{"formula": "intermetallic FeCoNi2", "sg": "P4/mmm, tetragonal", "xc": "PBEsol", "atomic volume [Å3/atom]": 10.6}
{"formula": "Ti2CO", "sg": "P4/mmm, tetragonal", "xc": "PBEsol", "atomic volume [Å3/atom]": 9.6}
{"formula": "MgCdTe2", "sg": "P-6m2", "case": "4 + 4 superlattice", "xc": "HSE06", "atomic volume [Å3/atom]": 27.2}
{"formula": "intermetallic MoWPt2Pd2", "sg": "Pmm2, orthorhombic", "case": "superlattice with 1/1 periodicity", "xc": "PBEsol", "atomic volume [Å3/atom]": 14.7}
{"formula": "Ti2CrWMn2", "sg": "P4mm", "case": "1 + 1 superlattice", "xc": "HSE06", "atomic volume [Å3/atom]": 13.2}
{"formula": "CuAl2-type Ta2Ni", "measured": "volume 15.55 Å³/atom (diffraction)", "xc": "LAK", "atomic volume [Å3/atom]": 16.1}
{"formula": "ZnIn2GeAs2P2", "sg": "Fmm2, orthorhombic", "case": "superlattice with 1/1 periodicity", "xc": "r2SCAN", "atomic volume [Å3/atom]": 24.1}
{"formula": "CsZnP (cesium zinc phosphide)", "sg": "P6_3/mmc, hexagonal", "xc": "PBEsol", "atomic volume [Å3/atom]": 27.4}
{"formula": "Ru2BC", "sg": "P-6m2, hexagonal", "case": "superlattice with 1/1 periodicity", "xc": "MACE-MPA-0 (machine-learned potential)", "atomic volume [Å3/atom]": 9.9}
{"formula": "chalcopyrite MgSiP2", "measured": "volume 20.65 Å³/atom (diffraction)", "xc": "PET-MAD-S 1.6 (machine-learned potential)", "atomic volume [Å3/atom]": 21.0}
{"formula": "NbSeS", "sg": "R3m, rhombohedral", "case": "superlattice with 2/2 periodicity", "xc": "rVV10", "atomic volume [Å3/atom]": 21.3}
{"formula": "intermetallic MgHfZrIn", "sg": "Pmma, orthorhombic", "case": "superlattice with 1/1 periodicity", "xc": "PBEsol", "atomic volume [Å3/atom]": 20.9}